First-principles data

- Co1 Ru1 Si2 Ti2 (R3m): PET-OMat-S (machine-learned potential) volume 16 Å³/atom
- C1 Ga1 Hf2 (R3m), at p = 8 GPa: r2SCAN+SOC volume 15 Å³/atom
- Pt1 S1 (P42/mmc): DFT-r2SCAN volume 19 Å³/atom; vs experiment: volume 18.36 Å³/atom (diffraction)
- γ-Ge3N4 (Fd-3m), -0.8% biaxial strain in the (110) plane: DFT-HSE06 volume 10 Å³/atom
- Nb6AlSb (Pm-3): PET-OMAD-S (machine-learned potential) volume 18 Å³/atom
- Au1 Cr2 Se4 (Fd-3m), parallel (FM) spin order: DFT (LDA) volume 21 Å³/atom
- Pb4 Se3 Sn1 Te2 (R3m), +1.5% (11-20) biaxial strain: DFT-PBEsol volume 30 Å³/atom
- Cu1 Pd1 (Pmmn): DFT-r2SCAN volume 13 Å³/atom; vs experiment: Cu1 Pd1 (Pm-3m): volume 13.34 Å³/atom (diffraction)
- ordered TlBr0.8I0.2 (C2/m), +3% (001) biaxial strain: DFT-r2SCAN volume 39 Å³/atom
- C10H10O2S2 (C2/c), -0.75% (010) biaxial strain: r2SCAN+rVV10 volume 10 Å³/atom; vs experiment: unstrained C10H10O2S2 (C2/c): volume 10.54 Å³/atom (153 K, diffraction)
- Cs3Cl2Br (P-3m1): PBEsol+D3 volume 42 Å³/atom
- CH3N3O2Se (P-1), +0.8% (010) biaxial strain: rVV10 volume 12 Å³/atom
- KInCl3 (R3): DFT (LDA) volume 29 Å³/atom
- Co2 Ni2 Ru1 (C2/m): DFT-PBEsol volume 11 Å³/atom
- Sn1 Ti3 (Cmcm), -3% (001) biaxial strain: DFT-r2SCAN volume 17 Å³/atom
- Pb1 Pt1 Ti1 (F-43m): vdW-DF3-opt2 volume 21 Å³/atom
- C4H8N10O8 (P-1): r2SCAN+D3(BJ) volume 9 Å³/atom; vs experiment: volume 9.79 Å³/atom (296 K, diffraction)
- KNiAu3C6N6 (P312): DFT-r2SCAN volume 18 Å³/atom
- C1 S2 (Cmce), at p = 1 GPa: HSE06+D3 volume 25 Å³/atom
- TlAgCdS2 (P2/c): DFT-PBEsol volume 25 Å³/atom
- ScAuPd (P4/mmm): TM volume 17 Å³/atom
- ordered Zr0.25Ti0.75Se2 (R-3m): r2SCAN+rVV10 volume 24 Å³/atom
- Ag12 Au1 Cu1 (Cmmm), +0.5% uniaxial strain parallel to [100]: SevenNet-l3i5 (machine-learned potential) volume 18 Å³/atom
- Mg4 Rb1 Sb3 (P4/mmm): AM05 volume 31 Å³/atom
- Be1 N2 Si1 (Pca21): DFT-PBEsol volume 9 Å³/atom; vs experiment: Be1 N2 Si1 (Pna21): volume 8.36 Å³/atom (diffraction)
- Po1 S1 Zr1 (Pnma), +1% uniaxial strain parallel to [100]: r2SCAN+D3(BJ) volume 29 Å³/atom
- Fe1 O8 Ru1 Sr3 (R3m): PET-OMat-S (machine-learned potential) volume 15 Å³/atom
- Co1 Ta1 (Pm-3m): MS1 (remark: not the ground state) volume 14 Å³/atom
- Al5 Ga1 N1 P5 (P3m1): DFT-r2SCAN volume 19 Å³/atom
- Ni8AuInSn2 (P3m1), at 4 GPa: DFT-HSE06 volume 13 Å³/atom
- ordered In0.8Ga0.2P0.6As0.4 (Imm2), +2% (001) biaxial strain: DFT-HSE06 volume 26 Å³/atom
- In3GaAs2Sb2 (Pmm2), -0.5% uniaxial strain along [010]: DFT-PBEsol volume 30 Å³/atom